Computed values

Compound & Symmetry & System & Theory & Volume [Å³ per atom] & experiment \\
\hline
BiO$_4$Rb$_2$Sb & C2, #5 & under uniaxial strain of +3% in the [100] direction & optPBE-vdW & 21.8 & - \\
hexagonal graphite (carbon) & - & under uniaxial strain of -1% in the [1$\bar{1}$00] direction & DFT (LDA) & 8.5 & unstrained C (P63/mmc): volume 8.82 Å³/atom (diffraction) \\
SrZn$_5$ intermetallic & F$\bar{4}$3m, #216 & - & DFT (r2SCAN) & 18.7 & SrZn5 (Pnma): volume 19.59 Å³/atom (diffraction) \\
AlBCu$_2$Se$_4$ & I$\bar{4}$, #82 & under uniaxial strain of +1.5% in the [001] direction & hybrid DFT (HSE06) & 19.5 & - \\
MoMnFeAl intermetallic & P4mm, #99 & - & MACE-MPA-0 (machine-learned potential) & 12.8 & - \\
LiHfPtAl & F-43m & - & DFT (PBEsol) & 15.3 & - \\
strontium calcium magnesium nitride Sr$_2$CaMg$_6$N$_6$ & P$\bar{3}$1m, #162 & - & DFT (PBEsol) & 13.9 & - \\
MgH4O2Br2 & C2/m & - & DFT (r2SCAN) & 15.9 & - \\